DFT (PBE) run on rhombohedral Ca3 I1 Mg2 N3 (R3m, #160) finished: formation enthalpy = -0.89 eV per atom
HSE06 hybrid DFT run on SrHg(CO3)2 (R-3) finished: calculated band gap E_g = 3.76 eV
r2SCAN meta-GGA run on monoclinic Hg3 K2 O4 (C2/m, #12) finished: cell volume per atom = 21.4 Å^3/atom
r2SCAN+rVV10 run on CsMgFeS3 (Cmcm) finished: net magnetization = 0.00 μB per atom
r2SCAN meta-GGA run on monoclinic Cl2 Eu1 N2 Sr3 (Cm, #8) finished: formation enthalpy = -1.70 eV per atom
r2SCAN meta-GGA run on cubic Er1 Pt1 Sb1 (F-43m, #216) (remark: 4f levels left out) finished: calculated direct gap E_g^dir = 0.33 eV
r2SCAN+rVV10 run on monoclinic Ca1 K2 Se4 Zr1 (C2/m, #12) finished: net magnetization = 0.00 μB per atom
DFT (PBE) run on orthorhombic K2 P2 Pt1 (Cmcm, #63) finished: formation enthalpy = -0.35 eV per atom
r2SCAN+U run on monoclinic F1 O2 V1 (Pm, #6) finished: calculated direct gap E_g^dir = 2.55 eV
HSE06 hybrid DFT run on tetragonal F4 Na2 Pd1 (I4/mmm, #139) finished: calculated direct gap E_g^dir = 0.41 eV
DFT (PBE) run on trigonal Ir1 La2 Si1 (P-3m1, #164) finished: formation enthalpy = -0.66 eV per atom
DFT (PBE) run on corundum-type In2O3 (R-3c) finished: crystallographic density D_x = 6.96 g cm⁻³, signed distance to the hull of all other phases (positive above) = 29 meV per atom, atomization energy per atom = 4.33 eV per atom [measured: density 7.3115 g/cm³ (α, corundum); In2O3 (cubic, Ia-3): cohesive energy 4.4626 eV per atom (0 K)]
r2SCAN meta-GGA run on cubic H6 Mn1 Ti2 (Fm-3m, #225) finished: formation enthalpy = -0.28 eV per atom
r2SCAN meta-GGA run on monoclinic Hf1 S3 Tl2 (C2/m, #12) finished: crystallographic density D_x = 7.12 g cm⁻³, atomization energy per atom = 4.40 eV per atom
r2SCAN, of the electrons alone, at long wavelengths run on orthorhombic Au1 Br1 Mo2 S4 (Pmm2, #25) finished: refraction index = 3.028, birefringence = 1.197
PBEsol against the same mixture run on hexagonal B1 Co1 Ti1 (P-62m, #189), compare: mixture finished: PBEsol energy relative to the mixture of competing phases = -78 meV per atom
r2SCAN meta-GGA run on trigonal F6 Ta1 Tl1 (P312, #149) finished: formation enthalpy = -3.18 eV per atom
DFT (PBE) run on rhombohedral Ce2 Fe15 Ga2 (R-3m, #166) finished: crystallographic density D_x = 8.07 g cm⁻³, signed distance to the hull of all other phases (positive above) = 128 meV per atom, atomization energy per atom = 4.65 eV per atom, density of states at the Fermi level = 1.07 per eV per atom
r2SCAN+rVV10 run on PbS (Pnma) finished: cell volume per atom = 26.1 Å^3/atom [measured: PbS (Fm-3m): volume 26.15 Å³/atom (diffraction)]
r2SCAN+U run on monoclinic La2 Mn1 O6 V1 (P21/c, #14) finished: crystallographic density D_x = 6.36 g cm⁻³, signed distance to the hull of all other phases (positive above) = -2 meV per atom
r2SCAN+U run on CoCr2O4 spinel finished: largest atom-resolved magnetic moment = 2.48 μ_B, saturation magnetization = 0.48 T, lowest energy among non-FM spin configurations, referenced to FM = -50 meV per magnetic atom [measured: saturation moment per atom 0.0257 μB (spinel, 4 K)]
HSE06 hybrid DFT run on orthorhombic Mg5 Po3 Te2 (Cmc21, #36) finished: calculated direct gap E_g^dir = 2.38 eV
HSEsol run on CsLuCdTe3 (Cmcm) finished: net magnetization = 0.00 μB per atom
r2SCAN+rVV10 run on RhRuF6 (R-3) finished: net magnetization = 0.00 μB per atom